The (13-1) surface of Li2Mg6Al in C2/m was studied in r²SCAN, where its E_vac − E_F equals 3.71 eV. Within r2SCAN+rVV10, the (010) surface of CsYCdSe3 in Cmcm (atoms: as cut) is found to have an IE (semilocal DFT) of 2.48 eV and a χ (semilocal DFT) of -0.11 eV. Within r²SCAN, rhombohedral Ag3AsSe3 in R3c, No. 161 is found to have a density of 6.29 g/cm3, an energy above the lowest-energy combination of other phases of 18 meV per atom and an E_coh of 2.86 eV per atom. Within r²SCAN, the (021) surface of WNi6Zn in Cmmm is found to have a specific surface energy of 2.55 J m⁻². Mg5Pd2 in P63/mmc was studied in r²SCAN, where its cell volume per atom equals 18.9 Å3/atom. In experiments on Mg5Pd2 (P63/mmc), the volume is 18.99 Å³/atom (diffraction). A (20-1) slab of monoclinic Hf4CN2 in C2/m, No. 12 was studied in r²SCAN, where its specific surface energy equals 1.75 J m⁻². Within r²SCAN, rhombohedral calcium hafnium oxide (Ca2Hf7O16) in R-3, No. 148 is found to have a cell volume per atom of 12.2 Å3/atom. Experimentally, it has a volume of 12.21 Å³/atom (diffraction). A (31-1) slab of monoclinic intermetallic PtIn in C2/m, No. 12 was studied in r²SCAN, where its specific surface energy equals 1.15 J m⁻². Within r2SCAN+rVV10 with independent particles and HSE06's gap, at long wavelengths, rhombohedral indium aluminum oxide (In3AlO6) in R-3, No. 148 (gap: HSE06, wavelength: 589, thickness: 500) is found to have a zero-frequency IPA refractive index n(0) of 1.92 and an independent-particle birefringence Δn in the long-wavelength limit of 0.015. Within r2SCAN+U+rVV10, rhombohedral MgCrTiP3O12 in R3c, No. 161 is found to have a modulus of rigidity (G) of 71 GPa and an E of 183 GPa. Within r²SCAN, a (210) slab of delta-Ni2Si is found to have a r2SCAN molecular adsorption energy of H2O of -0.44 eV. Within HSEsol, tetragonal Rb3NbO8 in I-42m, No. 121 is found to have a theoretical band gap E_g of 4.62 eV. Within r²SCAN, monoclinic nickel rhodium germanide (Ni3RhGe4) in P21/m, No. 11 is found to have a bulk elastic modulus of 157 GPa. Within r²SCAN, tetragonal vanadium chromium silicide (VCr2Si) in P42/mmc, No. 131 is found to have a theoretical band gap E_g of 0.00 eV. Within r²SCAN, hexagonal Ta31Li32SbO64 in P-6m2, No. 187 is found to have a density of 9.47 g/cm3, an energy above the lowest-energy combination of other phases of 44 meV per atom and an E_coh of 6.30 eV per atom. A (101) slab of orthorhombic intermetallic KRhCd3 in Imma, No. 74 was studied in r²SCAN (remark: perhaps lowered by a distortion), where its specific surface energy equals 0.59 J m⁻². Within r²SCAN, monoclinic indium gallium selenide (In3Ga6Se8) in Pm, No. 6 (no spin) is found to have an enthalpy of formation of -0.55 eV per atom. Within r2SCAN+rVV10, tetragonal intermetallic Ta3Ga2 in P4/mbm, No. 127 is found to have a degree of elongation of the equilibrium particle shape of 1, a flatness of the Wulff construction of 1.011, a relative area of the most exposed facet family in the Wulff construction of 57 %, an area-averaged γ of the equilibrium crystal shape (ECS) of 2.80 J m⁻², an energy of formation of a 5 nm nanocrystal of -0.023 eV per atom and a particle sphericity from the Wulff construction of 0.96. orthorhombic Ge4Te3S in Pmn21, No. 31 was studied in HSE, where its enthalpy of formation equals -0.05 eV per atom. cubic strontium lead titanium oxide (SrPb7Ti8O24) in Pm-3m, No. 221 was studied in HSE, where its theoretical fundamental gap including spin–orbit effects equals 2.66 eV, its density equals 7.95 g/cm3 and its energy above the lowest-energy combination of other phases equals 41 meV per atom. In2SbAs in P-4m2 was studied in HSE, where its theoretical minimum direct band gap equals 0.14 eV. When InAs0.50Sb0.50 (alloy, zinc blende, F-43m) is measured, the band gap is 0.11 eV (film, 5 K, magneto-infrared transmission). Within r²SCAN, tetragonal TiTbPH in P4/nmm, No. 129 is found to have an enthalpy of formation of -1.20 eV per atom. LaUO4 in I41/amd was studied in r²SCAN, where its area-averaged γ of the equilibrium crystal shape (ECS) equals 0.522 J m⁻², its relative area of the most exposed facet family in the Wulff construction equals 100 %, its flatness of the Wulff construction equals 1.02, its degree of elongation of the equilibrium particle shape equals 1, its particle sphericity from the Wulff construction equals 0.85 and its energy of formation of a 5 nm nanocrystal equals -3.617 eV per atom. tetragonal intermetallic Ta4FeGa in P4/mcc, No. 124 was studied in r²SCAN, where its total magnetic moment per atom equals 0.00 μ_B/atom. Within r2SCAN+rVV10, wurtz-kesterite ZnCu2SiSe4 is found to have a modulus of rigidity (G) of 31 GPa and an E of 82 GPa. Within r²SCAN, a (010) slab of orthorhombic lanthanum aluminum silicide (La2Al3Si) in Pmm2, No. 25 is found to have a specific surface energy of 1.37 J m⁻². Within r²SCAN, zinc-blende GeSi is found to have a bulk elastic modulus of 84 GPa. Interstitial Fe in La2NiO4 in Cmce was studied in r2SCAN+U (remark: with the framework broken), where its binding energy (BE) of one additional Fe atom equals -3.37 eV. BiSb3S6 in P21/m was studied in r2SCAN+rVV10, where its theoretical minimum direct band gap equals 1.08 eV. Within HSE, hexagonal lead magnesium oxide (Pb3Mg2O8) in P63mc, No. 186 is found to have a theoretical band gap E_g of 2.09 eV. scheelite-type MoCaO4 in I41/a, No. 88 (start: r²SCAN) was studied in GW (G0W0@r2SCAN), where its theoretical band gap E_g equals 5.72 eV. In the lab, it shows a band gap of 3.79 eV (tetragonal scheelite, powder, UV-vis diffuse reflectance). A (201) slab of orthorhombic magnesium zinc nitride (Mg5ZnN4) in Pmmn, No. 59 was studied in r²SCAN, where its specific surface energy equals 1.11 J m⁻².